formula	symmetry	system	theory	remark	result	lab value
Al2Ga4P3As3	P-4m2	-	SevenNet-0 (machine-learned potential)	-	bulk modulus B 72 GPa	-
HgCdO2	P4/mmm	uniaxial ε_[100] = +2.25%, ε⊥ = 0	r2SCAN+SOC	-	electronic DOS in a window of about ±0.2 eV centered on the Fermi energy 0.141 states/eV per atom	-
Cd3SnSe2Te2	C2/m	(001)-plane biaxial strain: +1%	DFT (PBEsol)	-	maximum distance from Sn to its first-shell neighbors 3.082 Å; out-of-plane strain normal to (001) -0.788 %	-
Zn2GaAl3O8	Cm	+0.8% biaxial strain in the (100) plane	SevenNet-0 (machine-learned potential)	-	average volume per atom 10 A^3/atom	-
orthorhombic NiGe	Pnma	-1.6% biaxial strain in the (100) plane	DFT (PBE)	-	electronic DOS in a window of about ±0.2 eV centered on the Fermi energy 0.293 states/eV per atom	-
trigonal Te	P3121	-	GW (G0W0@PBE)	-	theoretical band gap Eg 0.5 eV	band gap = 0.33 eV (0 K)
HfZrBa2O6	Fm-3m	-	r2SCAN meta-GGA	-	crystallographic density Dx 7.255 g/cm3; average nearest-neighbor distance 2.258 Å; a-axis lattice constant 8.370 Å; average Hf-site bond length (6 nearest neighbors) 2.080 Å	-
ZrSi2N4	R3m	(0001)-plane biaxial strain: +1.2%	GFN1-xTB (tight binding)	doubtful: it relaxed to a cell whose proportions differ from the given one's by over 8%	theoretical minimum direct energy gap 1.190 eV	-
HfNBr	-	2D form	MS2	-	ionization potential (IP) 6.4 eV	-
W2NbTa	C2/m	-	PET-OMat-S (machine-learned potential)	-	average volume per atom 17 A^3/atom	-
Al4IrPt3	R3	-	DFT (PBEsol)	-	average volume per atom 14 A^3/atom	-
Ni6CoMn	P4/mmm	-	DFT (PBEsol)	-	electronic DOS in a window of about ±0.2 eV centered on the Fermi energy 1.180 states/eV per atom; spin polarization around the Fermi energy -60.88 %; highest spin magnetic moment among all atomic sites 3.224 μ_B	-
NbLiO2	P6_3/mmc	-	DFT (PBEsol)	-	a-axis lattice constant 2.890 Å; length of lattice vector c 10.38 Å; crystallographic density Dx 5.831 g/cm3; average nearest-neighbor distance 2.109 Å; min. Li–1NN distance 2.103 Å; maximum distance from Li to its first-shell neighbors 2.103 Å	a = 2.9, c = 10.46 Å (experimental value quoted from earlier work)
VWC2	P3m1	-	DFT (PBEsol)	-	electronic DOS in a window of about ±0.4 eV centered on the Fermi energy 0.544 states/eV per atom	-
NiTl2Si2O6	Fdd2	-	PBE+U	-	highest spin magnetic moment among all atomic sites 1.800 μ_B	-
Ti3Cu2Al2	I4mm	-4.5% biaxial strain in the (001) plane	MACE-MPA-0 (machine-learned potential)	-	E(ε) − E(0) 25.98 meV atom⁻¹; mean biaxial stress (tension positive) -6.014 GPa	-